Calculated properties

- Pb2MgSnTe4 in R3m, +2% biaxial strain in the (11-20) plane: GGA-PBEsol (remark: without LO-TO splitting) top zone-centre optical mode 198 cm^-1
- Cs₂Pd₃Se₄ in No. 69: r²SCAN mean atomic volume 29.6 Å^3/atom
- BaMgOPo in No. 186, +2% equibiaxial strain in (0001): LDA energy difference ΔE with respect to the unstrained lattice 6.336 meV/atom, average in-plane stress (tensile positive) 1.831 GPa
- BaSrAgBi in No. 216, at p = 2 GPa: r²SCAN (remark: without LO-TO splitting) top zone-centre optical mode 105 cm^-1
- Ta₃C₂As in No. 194: GGA-PBEsol bulk modulus B0 260 GPa
- Ti₈NbVCo₂ in No. 139, +3% equibiaxial strain in (001): MACE-MPA-0 (machine-learned potential) energy difference ΔE with respect to the unstrained lattice 11.05 meV/atom, average in-plane stress (tensile positive) 3.734 GPa
- Ga₈TeSe₇ in No. 156, -0.75% [112̄0] uniaxial strain: rVV10 energy difference ΔE with respect to the unstrained lattice 0.354 meV/atom, axial stress under uniaxial loading (tensile positive) -0.575 GPa
- Cu2CdSiSe4 in Pmn21: HSE first-shell Si bond distance (max.) 2.297 angstrom
- YRhC₂ in No. 38, +2% [010] uniaxial strain: r²SCAN lowest Γ-point phonon frequency excluding acoustic modes (imaginary reported as negative) 150.4 cm^-1
- HfTa in No. 227: HISS mean atomic volume 20.1 Å^3/atom
- GdGa₃O₆ in No. 146, -2.4% [0001] uniaxial strain: HSE mean atomic volume 10.6 Å^3/atom
- LiInC in No. 216: PET-OMat-S+D3(BJ) (machine-learned potential) mean atomic volume 12.8 Å^3/atom
- Mg₂LiAg in No. 225: BEEF-vdW mean atomic volume 18.9 Å^3/atom
- Rb4SSe in P4/mmm: PET-OMat-S (machine-learned potential) (remark: without LO-TO splitting) top zone-centre optical mode 148 cm^-1
- Ti₂MnVPt₄ in No. 65: AM05 (remark: doubtful: it includes the strain energy of another functional's geometry) formation energy per atom -0.68 eV/atom
- SbAsN₆ in No. 146, +0.5% [112̄0] uniaxial strain: r²SCAN (remark: doubtful) average high-frequency dielectric constant 8.907, mean long-wavelength refractive index 2.985
- Cu₅ZnAl₂ in No. 65: SevenNet-l3i5 (machine-learned potential) (remark: doubtful: it relaxed to a cell whose proportions differ from the given one's by over 8%) lowest Γ-point phonon frequency excluding acoustic modes (imaginary reported as negative) 81.96 cm^-1
- Ti3Cu4 in I4/mmm, +2% biaxial strain in the (001) plane: PET-OMat-S (machine-learned potential) mean atomic volume 14.3 Å^3/atom; vs experimental value: unstrained Ti3Cu4 (I4/mmm): volume 13.86 Å³/atom (diffraction)
- FrCdCl₃ in No. 221: PBEsol+D3(BJ)+SOC (remark: without LO-TO splitting) top zone-centre optical mode 247 cm^-1
- MgZn2O3 in P63mc: DD-r2SCANH calculated minimum vertical band gap 4.375 eV; vs experimental value: MgZn2O3 (alloy, P63mc): band gap 3.99 eV (film, optical transmission)
- Sc2CoPt3Ag2 in Fmmm: PET-OMat-S (machine-learned potential) formation energy per atom -0.60 eV/atom
- ZnAlSbTe in No. 160: LDA mean atomic volume 28.0 Å^3/atom
- AgCuZnSiTe₃Se in No. 1: LDA mean atomic volume 25.7 Å^3/atom
- MgZn₃Se₄ in No. 215: r2SCAN+D4 mean atomic volume 23.3 Å^3/atom